Ge2Si (P21), (001) surface, 11.7 Å film, hydrogen-capped by PBEsol -> calculated smallest direct gap 1.121 eV
trigonal KRhSe2 (P-3m1, no. 164) by HSE06 -> calculated smallest direct gap 2.116 eV
trigonal CsSnSbBr6 (P312, no. 149) by HSE06 -> calculated smallest direct gap 3.277 eV
trigonal RbKZn2P2(11-20) surface (P-3m1, no. 164), 8.1 Å film by HSE12 -> calculated smallest direct gap 2.276 eV
rhombohedral ZnPbF6(10-10) surface (R-3, no. 148), 7.6 Å film by HISS+SOC -> calculated smallest direct gap 3.354 eV
In4AlAs3Sb2 (Cm) by HSE12 -> calculated smallest direct gap 0.540 eV
trigonal CsYSnCl6(11-20) surface (P312, no. 149), 14.3 Å film by HSE06 -> calculated smallest direct gap 4.607 eV
TlSe-type TlInTe2(101) surface, 8.1 Å film by HSE06 -> calculated smallest direct gap 1.670 eV
Pb3CdS2Se2 (R-3m), (11-20) surface, 4.2 Å film by HISS+SOC -> calculated smallest direct gap 2.604 eV
Cs4KAu5 (P4/mmm) by PBEsol -> calculated smallest direct gap 1.013 eV
orthorhombic K2PdF3Br(010) surface (Amm2, no. 38), 19.8 Å film by GAM -> calculated smallest direct gap 0.849 eV
rhombohedral Bi2Se3 (R-3c, no. 167) by HSEsol -> calculated smallest direct gap 1.503 eV; vs expt.: Bi2Se3 (R-3m): optical gap 0.29 eV (295 K, onset of interband absorption in infrared transmittance)
Hf2N2Se (P63/mmc), (11-20) surface, 3.6 Å film by HISS -> calculated smallest direct gap 2.625 eV
monoclinic Ca2Hf3O8(100) surface (C2/m, no. 12), 15.7 Å film by HSE06 -> calculated smallest direct gap 4.677 eV
tetragonal Sr4PbSe5 (I4/m, no. 87) by PBEsol -> calculated smallest direct gap 2.160 eV
B4PAs2Sb (Cm), (010) surface, 8.5 Å film by PBEsol+D3(BJ) -> calculated smallest direct gap 0.594 eV